Simulation summary

At the v2-sregTM level, monoclinic HfTiS₂Se₂ in C2/m, #12 shows a calculated gap between filled and empty levels of 0.117 eV.
At the r2SCAN level, a (100)-oriented surface of orthorhombic Au₄Si in C222₁, #20 (11.7 Å film) shows a surface energy of 1.08 J/m2.
According to r2SCAN+D3(BJ), Oᵢ⁰ in tetragonal Ta₃S₂ in I4/mmm, #139 (25-atom cell, from the pure elements) has a formation energy of -1.60 eV.
At the HSE06 level, a (11-20)-oriented surface of rhombohedral WB₂ in R-3m, #166 (4.5 Å film) shows a calculated band gap of 0.00 eV. As measured, bulk WB2 (P63/mmc) has a band gap of 0 eV (metallic, no gap).
At the PBEsol level, a (010)-oriented surface of rhombohedral ordered AlAs₀.₅Sb₀.₅ in R-3m, #166 (5.7 Å film) shows a work function of 4.05 eV.
According to optB88-vdW, Cl_S in monoclinic MgCu₂SiSSe₃ in Cm, #8 (1 in 4) (remark: doubtful) has a calculated widest gap near the Fermi level of 0.342 eV.
According to PBEsol, trigonal TaMoSi₂C₄ in P3m1, #156 has a lowest optical phonon at the zone centre (negative if imaginary) of 65.96 cm⁻¹.
According to N12, V_Pt⁰ (11-fold site) in tetragonal CrPt₅P in P4/mmm, #123 (28-atom cell) has a density of states within about 0.4 eV of the Fermi level of 0.731 states/eV per atom, a spin polarisation near the Fermi level of 65.74 %, a net spin moment of the cell of 12.86 μB and a largest spin moment on one atom of 2.907 μB.
According to LDA, a (001)-oriented surface of tetragonal FePt₂ in I4₁/amd, #141 (5.7 Å film) has a magnetic moment of 1.32 μB/atom.
According to HSE06, Heᵢ⁰ in rhombohedral Sc₆ReO₁₂ in R-3, #148 (38-atom cell, from the pure elements) has a formation energy of 1.34 eV.
According to HSE06, cubic Mn₄Rh₄CoIr₃Si₄ in P-43m, #215 has a calculated band gap of 0.00 eV.
According to SevenNet-l3i5+D3(BJ) (machine-learned potential), F_N in w-BN (1 in 36) has a substitution energy of 0.86 eV.